{"formula": "AlBN2", "sg": "R3m", "case": "O substituting for N (site 4 of 4), 1 in 16", "xc": "GGA-PBE", "lattice constant a [Å]": 3.006, "lattice constant c [Å]": 27.20, "mean distance from the doped site to its 4 nearest neighbours [Å]": 2.076, "change in volume per atom [%]": 7.692}
{"formula": "Mg3CdZn2O6", "sg": "P3m1", "case": "Fe substituting for Zn (site 2 of 2), 1 in 6", "xc": "r²SCAN", "lattice constant a [Å]": 3.300, "lattice constant c [Å]": 15.99, "mean distance from the doped site to its 4 nearest neighbours [Å]": 1.978, "change in volume per atom [%]": 0.269}
{"formula": "Fe2KAs2", "sg": "I4/mmm, #139", "xc": "GGA-PBE", "lattice constant a [Å]": 3.735, "lattice constant c [Å]": 14.23, "density [g/cm³]": 5.028, "mean distance to the nearest neighbour [Å]": 2.552, "shortest distance between two atoms [Å]": 2.339, "observed": "a = 3.825, c = 13.785 Å (1.7 K, neutron powder diffraction)"}
{"formula": "ordered Ge0.7Si0.3", "sg": "R3m, #160", "xc": "GGA-PBEsol", "lattice constant a [Å]": 3.966, "lattice constant c [Å]": 48.54}
{"formula": "Ti", "sg": "P6/mmm, #191", "case": "substitutional Hf impurity (11-fold site), 2.78% Hf doping", "xc": "GGA-PBEsol", "lattice constant a [Å]": 4.522, "lattice constant c [Å]": 2.799, "mean distance from the doped site to its 11 nearest neighbours [Å]": 2.872, "change in volume per atom [%]": 0.812}
{"formula": "Cs2O", "sg": "Pnnm, #58", "case": "N substituting for O, 1 out of 8", "xc": "GGA-PBEsol", "lattice constant a [Å]": 6.297, "lattice constant b [Å]": 7.183, "lattice constant c [Å]": 4.226, "mean distance from the doped site to its 4 nearest neighbours [Å]": 2.850, "change in volume per atom [%]": 0.616}
{"formula": "CdHg2Te3", "sg": "C2", "case": "Bi substituting for Te (2-fold site), 8.33% Bi", "xc": "GGA-PBEsol", "lattice constant a [Å]": 7.740, "lattice constant b [Å]": 4.546, "lattice constant c [Å]": 10.21, "mean distance from the doped site to its 2 nearest neighbours [Å]": 2.799, "change in volume per atom [%]": 0.067}
{"formula": "ReSnS4", "sg": "P-6m2, #187", "case": "I substituting for S (next to 3 Re), 1 out of 16", "xc": "PBE+D3(BJ)", "lattice constant a [Å]": 3.447, "lattice constant c [Å]": 11.80, "mean distance from the doped site to its 3 nearest neighbours [Å]": 2.786, "change in volume per atom [%]": 3.138}
{"formula": "cuprostibite (Cu2Sb)", "xc": "GGA-PBEsol", "lattice constant a [Å]": 3.956, "lattice constant c [Å]": 6.029, "observed": "a = 4, c = 6.103 Å (C38 type, tetragonal, X-ray diffraction)"}
{"formula": "MoTe2", "case": "sheet", "xc": "GGA-PBE", "lattice constant a [Å]": 3.553, "mean distance to the nearest neighbour [Å]": 2.735, "height between the outermost atoms [Å]": 3.620, "mean distance from Te to its 3 nearest neighbours [Å]": 2.735}
{"formula": "GaIn3O6", "sg": "R3", "case": "Si substituting for In (site 2 of 3), 1 in 12", "xc": "GGA-PBEsol", "lattice constant a [Å]": 5.354, "lattice constant c [Å]": 14.19, "mean distance from the doped site to its 6 nearest neighbours [Å]": 1.859, "change in volume per atom [%]": -1.439}
{"formula": "orthorhombic ZrSrO3", "sg": "Pnma, #62", "case": "F substituting for O (site 2 of 2), 4.17% F doping", "xc": "GGA-PBE", "lattice constant a [Å]": 5.881, "lattice constant b [Å]": 8.301, "lattice constant c [Å]": 5.828, "mean distance from the doped site to its 2 nearest neighbours [Å]": 2.278, "change in volume per atom [%]": 0.698}
{"formula": "MoWSeSTe2", "sg": "P3m1, #156", "xc": "rev-vdW-DF2", "lattice constant a [Å]": 3.382, "lattice constant c [Å]": 26.65}
{"formula": "FeB-type HfSi", "sg": "Pnma", "xc": "GGA-PBEsol", "lattice constant a [Å]": 6.840, "lattice constant b [Å]": 3.766, "lattice constant c [Å]": 5.210, "density [g/cm³]": 10.22, "mean distance to the nearest neighbour [Å]": 2.573, "shortest distance between two atoms [Å]": 2.456, "observed": "a = 6.889, b = 3.772, c = 5.223 Å (diffraction, on the paper's own axes), density = 10.27 g/cm³ (FeB type)"}
{"formula": "rutile ZnF2", "sg": "P42/mnm, #136", "case": "Au substituting for Zn, 1 out of 8", "xc": "r²SCAN", "lattice constant a [Å]": 4.736, "lattice constant c [Å]": 3.224, "mean distance from the doped site to its 6 nearest neighbours [Å]": 2.253, "change in volume per atom [%]": 4.037}
{"formula": "NbTaC", "sg": "P3m1, #156", "case": "Hf substituting for Nb, 25% Hf doping", "xc": "GGA-PBE", "lattice constant a [Å]": 3.143, "lattice constant c [Å]": 5.013, "mean distance from the doped site to its 3 nearest neighbours [Å]": 2.265, "change in volume per atom [%]": 1.640}